DFT results

compound, symmetry, case, measured, functional, remark, result
ordered AlP0.5As0.5, #6, -, -, GFN1-xTB (tight binding), -, ΔE relative to the Cm configuration -0.516 meV atom⁻¹
chalcopyrite CuGaTe2, -, -, -, PET-MAD-S 1.6+D3(BJ) (machine-learned potential), -, average volume per atom 26.9 Å^3/atom
Bi2As2SeTe2S3, -, "sheet, on the lattice of Bi2Sb2SeTe2S3", -, DFT-PBE, doubtful, VBM depth below vacuum 5.70 eV
wurtzite BeO, #186, -1.5% [0001] uniaxial strain, unstrained BeO (P63mc): band gap 10.5 eV, GW (G0W0@PBE), -, calculated minimum direct band gap 10.37 eV
CdSn5O6, -, "isolated sheet, at the lattice parameters of MgSn5O6", -, DFT-PBEsol, -, mean nearest-neighbour (NN) spacing 2.197 angstrom; vertical distance between the top and bottom atoms 2.487 angstrom; avg. NN distance at the Cd site (4 neighbors) 2.172 angstrom
rutile HfO2, #136, biaxially strained by +1% in the (001) plane, -, PET-MAD-S 1.6+D3(BJ) (machine-learned potential), -, elastic strain energy 2.882 meV atom⁻¹; direction-averaged in-plane stress σip (positive for tension) 3.641 GPa
Sb4S3Se3, P21/m, +0.5% biaxial strain in the (001) plane, -, r²SCAN+D3(BJ), -, mh* (harmonic average over directions) 0.858 mₑ; elastic strain energy 0.266 meV atom⁻¹; direction-averaged in-plane stress σip (positive for tension) 0.370 GPa
ordered In0.25Ga0.5Al0.25Sb, #160, -, -, DFT-r2SCAN, -, mass density 5.217 g cm⁻³; mean nearest-neighbour (NN) spacing 2.686 angstrom; length of lattice vector a 4.419 angstrom; unit cell dimension c 86.77 angstrom; avg. NN distance at the Sb site (4 neighbors) 2.709 angstrom
In2SeS, P-6m2, -, -, PET-OMat-S+D3(BJ) (machine-learned potential), -, average volume per atom 27.9 Å^3/atom
ordered In0.75Ga0.25Se0.75S0.25, #156, -, -, PBE+D3(BJ), -, average volume per atom 27.1 Å^3/atom
ScNbSi2, #31, -, -, DFT-PBE, -, average volume per atom 16.6 Å^3/atom
Si8C5Ge3, #8, -, -, LAK, doubtful: it includes the strain energy of another functional's geometry, E_f 0.30 eV atom⁻¹
Fe2Co4PbSi, #166, "+1% equibiaxial strain in (0001), other strain components zero", -, RPBE, -, electronic density of states near the Fermi level (within about 0.2 eV) 0.672 states/eV per atom; spin polarization near EF -33.25 %; largest local magnetic moment (spin contribution) 2.795 μB
2H-GaSb, -, "[11-20] axis strained by +2.4%, remaining dimensions unchanged", "unstrained GaSb (zinc blende, F-43m): highest zone-centre phonon 225.6 cm⁻¹ (Raman scattering)", SevenNet-l3i5 (machine-learned potential), without LO-TO splitting, top zone-centre optical mode 173 cm-1
MgGeNP, #156, +2% [11-20] uniaxial strain, -, PBE+SOC, -, calculated bandgap energy 1.12 eV
ordered Sc0.8Al0.2N, #166, -, -, PBE+rVV10L, doubtful: it includes the strain energy of another functional's geometry, E_f -1.82 eV atom⁻¹
CsY2CAs, #99, -, -, PET-MAD-S 1.6 (machine-learned potential), -, second-order elastic constant C44 7.01 GPa
MnTaC2, #38, -, -, DFT-r2SCAN, -, electronic density of states near the Fermi level (within about 0.2 eV) 0.639 states/eV per atom; average Fermi velocity 3.350 10⁵ m/s; spin polarization near EF -11.59 %; largest local magnetic moment (spin contribution) 2.346 μB
ZrSnO4, #164, biaxially strained by -0.75% in the (0001) plane, -, PBE+D3(BJ), -, length of lattice vector a 3.222 angstrom; unit cell dimension c 9.182 angstrom; mass density 5.510 g cm⁻³; mean nearest-neighbour (NN) spacing 2.111 angstrom; min. Sn–1NN distance 2.118 angstrom; longest Sn bond length in the first coordination shell 2.118 angstrom
ordered ZnS0.5Se0.5, #115, biaxially strained by +0.5% in the (001) plane, -, DFT-PBE, -, wavenumber of the lowest-lying optical phonon at the Brillouin zone centre (negative if imaginary) 81.09 cm-1
PbSi5C6, #156, -, -, DFT-PBE, -, E_f 0.17 eV atom⁻¹
ordered Sn0.5Si0.5O2, #4, biaxially strained by +1.6% in the (100) plane, -, MACE-MPA-0 (machine-learned potential), -, elastic strain energy 1.377 meV atom⁻¹; direction-averaged in-plane stress σip (positive for tension) 0.762 GPa
delafossite ScCuO2, R-3m, at 1.5 GPa, "ScCuO2 (3-layer polytype, R-3m) at ambient pressure: optical gap 3.88 eV (powder, UV-vis absorption spectra)", r²SCANh, -, calculated bandgap energy 3.31 eV
Fe3Co2Pd2, #160, -, -, DFT-PBEsol, doubtful: it includes the strain energy of another functional's geometry, E_f 0.11 eV atom⁻¹